{"compound": "antifluorite K2S", "method": "r2SCAN+D3(BJ)", "calculated VBM–CBM gap [eV]": 2.85}
{"compound": "Li", "space_group": "Im-3m, #229", "method": "DFT (PBE)", "DOS near EF (about ±0.2 eV) [states/eV per atom]": 0.479, "Fermi velocity averaged over the Fermi surface [10⁵ m/s]": 8.398, "directionally averaged bare plasma frequency [eV]": 6.724, "directionally averaged resistivity–mean free path product [10⁻¹⁶ Ω m²]": 9.419, "experiment": "plasma energy = 6.4 eV (Drude fit to optical data)"}
{"compound": "K1 S2 Y1", "space_group": "R-3m, #166", "method": "GW (G₀W₀@PBEsol)", "calculated direct gap Eg,dir [eV]": 4.470}
{"compound": "antifluorite Na2O", "system": "ε = -3% along [001], all other strain components zero", "method": "optB88-vdW", "remark": "doubtful", "directionally averaged hole effective mass (harmonic mean) [m_e]": 1.405}
{"compound": "α-Bi", "method": "DFT (PBEsol)", "remark": "without LO-TO splitting", "maximum zone-center phonon frequency (no LO-TO splitting) [cm⁻¹]": 98, "experiment": "highest zone-centre phonon = 100 cm⁻¹ (rhombohedral, inelastic neutron scattering)"}
{"compound": "N4 Ti1 Y3", "space_group": "Pm-3m, #221", "method": "DFT (PBEsol)", "G_Hill [GPa]": 142.6, "E_Hill [GPa]": 342.1, "maximum phonon frequency at Γ (simulation cell) [cm⁻¹]": 507.1, "Hill-averaged Poisson ratio": 0.200, "polycrystalline longitudinal elastic wave velocity vl [km s⁻¹]": 8.030, "polycrystalline transverse sound velocity [km s⁻¹]": 4.919}
{"compound": "Sn1 Sr1", "space_group": "Cmcm, #63", "method": "LAK", "remark": "doubtful", "Fermi velocity averaged over the Fermi surface [10⁵ m/s]": 3.645}
{"compound": "Ru2 Ta1 Ti1", "space_group": "P4/mmm, #123", "method": "SevenNet-l3i5 (machine-learned potential)", "remark": "without LO-TO splitting", "maximum zone-center phonon frequency (no LO-TO splitting) [cm⁻¹]": 208}